First-principles data

## Zr2HfSiO8 (space group #35)
DFT (PBE) results
density: 6.155 g/cm³
mean nearest-neighbour distance: 1.939 Å
a-axis length: 6.657 Å
unit-cell parameter b: 6.684 Å
c: 6.269 Å
Hf-site bond length averaged over the 6 nearest neighbours: 2.085 Å

## Sn-Cd-In compound Sn2CdIn (space group #225)
DFT (PBE) results
density: 7.179 g/cm³
mean nearest-neighbour distance: 3.268 Å
a-axis length: 7.547 Å
Cd-site bond length averaged over the 8 nearest neighbours: 3.268 Å

## NbTiCr2N2 (niobium titanium chromium nitride) (space group #99)
DFT (PBE) results
density: 6.968 g/cm³
mean nearest-neighbour distance: 2.050 Å
a-axis length: 2.991 Å
c: 7.267 Å
Ti-site bond length averaged over the 5 nearest neighbours: 2.149 Å

## elemental antimony (space group #221)
DFT (PBEsol) results
density: 7.033 g/cm³
mean nearest-neighbour distance: 3.063 Å
a-axis length: 3.063 Å
Sb-site bond length averaged over the 6 nearest neighbours: 3.063 Å
experiment: a = 3.16 Å (diffraction); Sb (trigonal, R-3m): density = 6.62 g/cm³ (293 K)

## Pt2Pd2GeV (space group #47)
DFT (PBEsol) results
density: 12.71 g/cm³
mean nearest-neighbour distance: 2.517 Å
a-axis length: 3.254 Å
unit-cell parameter b: 4.338 Å
c: 6.722 Å
V-site bond length averaged over the 8 nearest neighbours: 2.540 Å

## WOS (space group #187)
rev-vdW-DF2 results
density: 8.777 g/cm³
mean nearest-neighbour distance: 2.241 Å
a-axis length: 2.981 Å
c: 11.40 Å
S-site bond length averaged over the 3 nearest neighbours: 2.383 Å

## InB3N4 (space group #215)
DFT (PBE) results
density: 5.182 g/cm³
mean nearest-neighbour distance: 1.716 Å
a-axis length: 4.024 Å
B-site bond length averaged over the 4 nearest neighbours: 1.679 Å

## HfGeSi2S8 (space group #156)
r2SCAN meta-GGA results
density: 1.881 g/cm³
mean nearest-neighbour distance: 2.139 Å
a-axis length: 7.079 Å
c: 11.47 Å